KInTe2 (space group I4/mcm)
functional: r²SCAN+rVV10
bulk modulus K: 22 GPa

SnNbMn₂ (space group Fm3̄m), double counting: fixed, bands: r2scan, kelvin: 600
functional: r²SCAN+DMFT at 600 K with a fixed double counting, paramagnetic
paramagnetic DMFT band gap: 0.0 eV
DMFT long-time local moment along one axis in the paramagnetic state, maximum over sites: 1.03 μB
max. local √⟨m_z²⟩ (DMFT): 2.24 μB

PdDy₂GeO₆ (space group P2₁/c)
functional: r2SCAN
remark: 4f moments left out
net magnetic moment μ: 0.00 Bohr magnetons per atom

BeB2C2 (space group P-3m1)
functional: HSE06
calculated smallest direct band-gap energy E_g,dir: 2.59 eV

BiIr2O6 (space group P-31m)
functional: r2SCAN
energy gain of the lowest magnetic state found (collinear or noncollinear) over the trial's own order: 0.0 meV per magnetic atom
energy lowering due to spin noncollinearity with the structure frozen: 0.0 meV per magnetic atom
energy lowering from the most stable collinear to a non-collinear spin structure: 0.0 meV per magnetic atom
E(lowest coplanar or collinear) − E(noncoplanar): 0.0 meV per magnetic atom
stabilization energy of the lowest collinear or noncollinear state relative to the ferromagnet: 24 meV per magnetic atom
magnetization allowing for noncollinear spins: 0.00 T

Tl2O (space group P-3m1), (01-12) surface
functional: r²SCAN+rVV10
γ_surf: 0.32 J m-2

potassium cyanide (space group P1)
functional: r2SCAN
volume per atom: 22.1 Å³ per atom

Ga₄Co₃ (space group P4/mmm)
functional: r2SCAN
calculated E_g: 0.00 eV

alpha-Fe₂O₅P
functional: r²SCAN+U
volume per atom: 11.2 Å³ per atom
experimental value: Fe2O5P (I41/amd): volume = 11.13 Å³/atom (17 K, diffraction)

Sr₃Ba₂O₅ (space group Cmcm)
functional: r2SCAN
volume per atom: 18.4 Å³ per atom

(211)-oriented Ru₃Ta surface (space group Pm3̄m)
functional: r2SCAN
electron work function: 4.42 eV

W₄Ge₃ (space group P4/mmm)
functional: r2SCAN
mass density: 14.81 g/cc
E_compound − E_competing phases: 97 meV per atom
crystal binding energy relative to isolated atoms: 6.12 eV/atom
total DOS at the Fermi energy: 0.28 per eV per atom